ordered SrHf0.5Ti0.5O3 (R-3) by r2SCANh -> average volume per atom 12.7 Å^3/atom
UO3 (Pm-3n) by r2SCAN+U -> average volume per atom 10.0 Å^3/atom; vs experiment: UO3 (Pm-3m): volume 17.82 Å³/atom (diffraction)
CsBaTe2 (C2/m) by HSEsol -> average volume per atom 48.5 Å^3/atom
FeVO3 (P63/mmc) by r2SCAN+rVV10 -> maximum local magnetic moment 3.84 μ_B, saturation magnetisation μ_0M_s 0.74 T, unsigned degree of spin polarisation at EF 75 %; vs experiment: FeVO3 (phase not stated): saturation moment per atom 0.03 μB (4.2 K, at 11 kG, weak net moment, vibrating coil magnetometer)
Hg2SiO3(CO3) (Pmc21) by r²SCAN -> heat of formation -1.43 eV atom⁻¹
AcI3 (P63/m) by HSE06 -> calculated E_gap 3.73 eV
CsSrRh4As4 (P4/mmm) by r²SCAN -> heat of formation -0.80 eV atom⁻¹
CsKH2 (I41/amd) by r2SCAN+rVV10 -> calculated E_gap 2.98 eV
NaMn2F6 (C2) by r2SCAN+U -> total magnetic moment per atom 0.00 μB per atom
EuAgIn (Imm2) by r²SCAN -> heat of formation -0.47 eV atom⁻¹
TiVNi2Ga2 (P63/mmc) by GGA-PBE -> heat of formation -0.39 eV atom⁻¹
ordered HfSe1.5S1.5 (Pm) by HSE06 -> calculated E_gap 1.12 eV
WSe2 (R3m) by GGA-PBE -> average volume per atom 24.6 Å^3/atom; vs experiment: WSe2 (P63/mmc): volume 20.26 Å³/atom (diffraction)
PbCO3 (P213) by DD-RSH-CAM with spin-orbit coupling -> calculated E_gap 6.80 eV; vs experiment: PbCO3 (Pnma): band gap 4.4 eV
LiFeI4 (P-42c) by r2SCAN+rVV10 -> total magnetic moment per atom 0.00 μB per atom
CoO(OH) (Pnma) by r2SCAN+rVV10 -> density 5.36 g/cc, cohesive energy of the solid 4.56 eV atom⁻¹; vs experiment: CoO(OH) (R-3m): density 4.72 g/cm³